Simulation summary

Calculations on TaNb2W3 (space group P4/mmm) with PBEsol+DMFT yield a largest long-lived d-shell local moment in the paramagnetic state of 0.026 Bohr magnetons, an instantaneous d-shell moment (maximum over sites) of 1.703 Bohr magnetons and a ratio of the quasiparticle effective mass to the band mass of 1.022.
Calculations on Ca3Hf2ZrO9 (space group Cmmm) with HSE06 hybrid DFT yield an E_form of -3.28 eV/atom.
With MACE-MPA-0 (machine-learned potential), we obtain for tetragonal GaMg₃ (space group #139) an average volume per atom of 21.0 Å^3/atom.
Calculations on MoIr (space group P4/mmm) with HSE12s (remark: without LO-TO splitting) yield a highest phonon wavenumber at q = 0 (without LO–TO splitting) of 172 1/cm.
With TASK, we obtain for monoclinic Sr₂P₂O₇ (strontium diphosphate) (space group #12) (remark: doubtful) a hole effective mass mh* harmonically averaged over directions of 3.108 m0.
With GGA-PBEsol, we obtain for tetragonal As₄Ga₂SnZn (space group #121) an average volume per atom of 23.8 Å^3/atom.
With r2SCAN meta-GGA, we obtain for hexagonal VSi₂ (vanadium disilicide) (space group #180) (fixed HfSi₂ cell) a mean nearest-neighbor separation of 2.671 Å and a mean V-site bond distance (CN = 10) of 2.790 Å.
Calculations on tetragonal MoNTa (space group #129) with GGA-PBEsol yield an a-axis length of 3.068 Å, a unit cell dimension c of 7.754 Å, a ρ_calc of 13.24 g/cm^3 and a mean nearest-neighbor separation of 2.170 Å. Measurements on MoNTa (P4/nmm) find a = 3.081, c = 7.8 Å (diffraction).
Calculations on Zn4Hg2Se4TeS (space group Cm) with HSE06 hybrid DFT yield a calculated smallest direct gap of 0.703 eV and a hole effective mass mh* harmonically averaged over directions of 0.250 m0.
Calculations on rhombohedral As₂LiO₆Ru (space group #146) with GGA-PBEsol (remark: not the ground state) yield a bulk modulus B0 of 35 GPa.
Calculations on tetragonal Ta₂Si (ditantalum silicide) (space group #140) with HISS yield a calculated energy gap of 0.00 eV. Experiment gives Ta2Si (I4/mcm) a band gap of 0 eV (metallic, no gap).
Calculations on GeSeS (space group P2/m) (on the lattice of SiSeS) with rVV10 yield a DOS near EF (about ±0.2 eV) of 0.229 states/eV per atom.
Calculations on monoclinic SiO₂ (silicon dioxide) (space group #14) (-1.6% isotropic strain within the (001) plane) with Vashishta (force field) yield an average in-plane stress (tensile positive) of -0.907 GPa.
With MACE-MPA-0 (machine-learned potential), we obtain for tetragonal Hf₈In (space group #139) an E_form of -0.04 eV/atom.
Calculations on AsSCl (space group P21/m) with PBEsol+D3 yield an E_form of -0.55 eV/atom.
With GGA-PBEsol, we obtain for HgCaC4N4S4 (space group I-4) an electron effective mass m* of 1.66 m0.
Calculations on rhombohedral Ba₂CaO₃S₃Zn₃ (space group #146) with GGA-PBEsol yield an average volume per atom of 19.3 Å^3/atom.
With r2SCAN+SOC, we obtain for tetragonal As₂BaHf₂ (space group #139) a DOS near EF (about ±0.2 eV) of 0.665 states/eV per atom.
Calculations on hexagonal At₃CaNa (space group #194) (P = 3 GPa) with r2SCAN meta-GGA yield an a-axis length of 8.161 Å, a unit cell dimension c of 7.047 Å, a ρ_calc of 5.662 g/cm^3 and a mean nearest-neighbor separation of 3.291 Å.
With r2SCAN meta-GGA, we obtain for orthorhombic Cu₄GaLu (space group #65) a DOS near EF (about ±0.2 eV) of 0.427 states/eV per atom, a Drude plasma energy ħω_p averaged over directions of 6.635 eV and a mean ρ0 × λ over crystal directions of 8.982 10⁻¹⁶ Ω m².
With r2SCAN+D3(BJ), we obtain for rhombohedral S₂Se₂TeZn₅ (space group #160) an electron effective mass m* of 0.16 m0.
Calculations on trigonal CaMg₂Sb₂ (space group #164) with HSE06 hybrid DFT yield a calculated energy gap of 1.35 eV.
Calculations on Ta2Nb2AsN3 (space group Pmm2) (-1.6% biaxial strain in the (001) plane) with rSCAN (remark: doubtful: the gap is so narrow that the bands may be crossed or inverted) yield a calculated energy gap of 0.02 eV.
Calculations on Li2LuO6I (space group R-3) (at 8 GPa) with r2SCAN meta-GGA yield a static εr of 12.3.